compound  symmetry  case  measured  method  remark  result
KNaCdSnS4  I-4  -  -  PET-MAD-S 1.6 (machine-learned potential)  -  E_form -1.03 eV atom⁻¹
Cd3SSe4Zn2  Imm2  (001) in-plane biaxial strain of +1.5%  -  r2SCAN  -  V/N 25.8 A^3/atom
BrCsIK  R3m  -1% [0001] uniaxial strain  -  PBEsol  -  static dielectric constant κ 5.7
O8Zn6Zr  Fm-3m  -  -  rigid-ion Morse (force field)  -  lowest zone-center optical phonon frequency (negative if imaginary) 55.49 cm⁻¹
InO6SnSrY  R3  -  -  r2SCAN+D3(BJ)-ATM  -  E_form -2.61 eV atom⁻¹
Ga3In3S3SeTe2  P31m  -  -  PBEsol+D3(BJ)  -  polycrystalline shear modulus in the Voigt-Reuss-Hill approximation 19.13 GPa; modulus of elasticity (Hill average) 48.52 GPa; frequency of the highest optical mode at Γ in the computed cell 283.7 cm⁻¹; ΔH_mix relative to InGaSSe (P3m1) and InGaSTe (P3m1) 0.205 meV per atom; ν_VRH 0.268
F4KSc  P4/mmm  -  -  HSE06+BSE  -  exciton binding energy (lowest direct state) 2.391 eV; lowest dipole-allowed exciton energy 5.957 eV; refractive index at λ = 589 nm from the Bethe–Salpeter equation 1.581
CoGe2IrY  I-4m2  -  -  PET-OMat-S (machine-learned potential)  -  K0 135 GPa
SV  P-6m2  -  -  SCAN  -  near-Fermi-level density of states (DOS, window half-width ≈ 0.4 eV) 0.673 states/eV per atom
2H-Se2W  -  -3% strain along the [0001] axis, no transverse cell relaxation  unstrained Se2W (layered bulk crystal, P63/mmc): band gap = 1.32 eV (scanning tunnelling spectroscopy)  GFN1-xTB (tight binding)  -  calculated electronic band gap 0.96 eV
Ag2BeSe4Sn  I-4  -  -  r2SCAN  -  electron band mass 0.12 m_e
Mo2NiPdTi8  I4/mmm  -  -  PBEsol  -  lowest zone-center optical phonon frequency (negative if imaginary) 39.99 cm⁻¹
Mn4NbTi  F-43m  -  -  r2SCAN  doubtful  E_form -0.04 eV atom⁻¹
GaAl3P2Sb2  P-4m2  +2% uniaxial strain along [001]  -  r2SCAN+D4+SOC  -  E_strained − E_unstrained 2.149 meV per atom; axial stress under uniaxial loading (tensile positive) 1.457 GPa
TlScTe2  R3m  -  -  HISS  -  calculated electronic band gap 0.74 eV
Al5As2BiSe3  Pmm2  -  -  LDA  -  directionally averaged hole effective mass (harmonic mean) 0.238 m_e; ΔH_mix relative to Al5As3Se3 (Pmm2) and Al5Bi3Se3 (Pmm2) 15.24 meV per atom
Cd3MgO6Zn2  P3m1  -  -  HSE06  doubtful: it includes the strain energy of another functional's geometry  E_form -1.44 eV atom⁻¹
GeNbRh  F-43m  +1.5% [110] uniaxial strain  -  PBEsol  doubtful  static dielectric constant κ 31.5
HfO3Sn  P2_1/m  -  -  PBEsol  -  static dielectric constant κ 18.6
Fe2Ga2S5  P-3m1  -1.2% [11-20] uniaxial strain  -  PBEsol+SOC  not the ground state  near-Fermi-level density of states (DOS, window half-width ≈ 0.2 eV) 0.780 states/eV per atom; maximum atom-resolved spin moment 3.240 μ_B; largest magnitude of the atomic orbital moment μL 0.105 μ_B
Al2AsGa2P3  P3m1  -  -  PBEsol  -  E_form -0.45 eV atom⁻¹
Mg3Te5Zn2  I-4m2  -  -  LDA  -  V/N 30.7 A^3/atom
CoSSb  P2_13  -  CoSSb (phase not stated): thermal conductivity = 9.6 W/(m K) (298 K)  PET-MAD-S 1.6 (machine-learned potential)  -  orientation-averaged phonon thermal conductivity at 300 K 15.01 W/mK; average lattice thermal conductivity of the isotopically pure crystal at 300 K 15.15 W/mK
IrAlCu2  P4mm  -  -  PET-OMat-S (machine-learned potential)  without LO-TO splitting  highest-frequency Γ mode without LO–TO splitting 336 cm⁻¹